{"formula": "AlBAs2", "sg": "R3m", "xc": "HSE03", "theoretical band gap E_g [eV]": 0.89}
{"formula": "K₂Zn₆O₇ (potassium zinc oxide)", "sg": "P4₂/mnm, #136", "case": "-2.4% biaxial strain in the (001) plane, other dimensions held", "xc": "HSE06@PBE", "theoretical band gap E_g [eV]": 2.68}
{"formula": "ordered Si₀.₅Ge₀.₂₅Sn₀.₂₅", "sg": "Pmma, #51", "case": "+1.6% uniaxial strain along [100]", "xc": "DFT (LDA)", "a-axis length [angstrom]": 4.065, "unit cell dimension b [angstrom]": 4.045, "lattice parameter c [angstrom]": 11.45, "crystallographic density D_x [g/cc]": 4.365, "avg. NN distance r_NN [angstrom]": 2.443, "shortest bond length from Si to its first coordination sphere [angstrom]": 2.390}
{"formula": "AlGa₃N₂P₂", "sg": "Cmm2, #35", "case": "+2.4% biaxial strain in the (001) plane", "xc": "DFT-PBEsol", "strain energy [meV/atom]": 9.156, "average of the two in-plane principal stresses (tension taken as positive) [GPa]": 3.975}
{"formula": "PbTiO₃ (lead titanium oxide)", "sg": "Amm2, #38", "xc": "WC", "remark": "doubtful: it includes the strain energy of another functional's geometry", "energy per atom referenced to the R3m structure [meV/atom]": -0.97}
{"formula": "ScTaO₄ (scandium tantalum oxide)", "sg": "Cmmm, #65", "case": "-3% biaxial strain in the (100) plane", "xc": "DFT-HSE06", "theoretical band gap E_g [eV]": 4.02}
{"formula": "InGaP2", "sg": "P3m1", "case": "-1.5% biaxial strain in the (10-10) plane", "xc": "GFN1-xTB (tight binding)", "strain energy [meV/atom]": 4.391, "average of the two in-plane principal stresses (tension taken as positive) [GPa]": -1.980}
{"formula": "SrO2", "sg": "I4/mmm", "xc": "DFT-PBEsol", "volume [Å³/atom]": 13.7, "measured": "volume = 13.76 Å³/atom (diffraction)"}
{"formula": "Ga₃P₂As", "sg": "Cc, #9", "case": "-1% biaxial strain in the (001) plane", "xc": "GLLB-SC", "theoretical band gap E_g [eV]": 2.24}
{"formula": "Sr₃HfZr₂O₉ (strontium hafnium zirconium oxide)", "sg": "P4/mmm, #123", "case": "+1% uniaxial strain along [001]", "xc": "revTPSS", "strain energy [meV/atom]": 1.196, "uniaxial stress (tension positive) [GPa]": 3.022}
{"formula": "In₅AlN₆ (indium aluminum nitride)", "sg": "R3, #146", "case": "-2.4% biaxial strain in the (0001) plane", "xc": "HSE06@PBE", "theoretical band gap E_g [eV]": 1.07}
{"formula": "InGa₂Al₂As₅ (indium gallium aluminum arsenide)", "sg": "Imm2, #44", "xc": "SevenNet-l3i5 (machine-learned potential)", "volume [Å³/atom]": 24.9}
{"formula": "WVO4", "sg": "P-6m2", "xc": "vdW-DF-C09", "net magnetization [μB per atom]": 0.08}
{"formula": "ordered Sn₀.₁₂₅Ge₀.₈₇₅", "sg": "Pmm2, #25", "xc": "DFT (LDA)", "volume [Å³/atom]": 23.6}
{"formula": "Al3NPSb", "sg": "P3m1", "case": "+3% uniaxial strain along [11-20]", "xc": "DFT (LDA)", "volume [Å³/atom]": 19.0}
{"formula": "Ti₅HfC₃N₃", "sg": "Cm, #8", "case": "+1.2% biaxial strain in the (100) plane", "xc": "AM05", "theoretical band gap E_g [eV]": 0.00}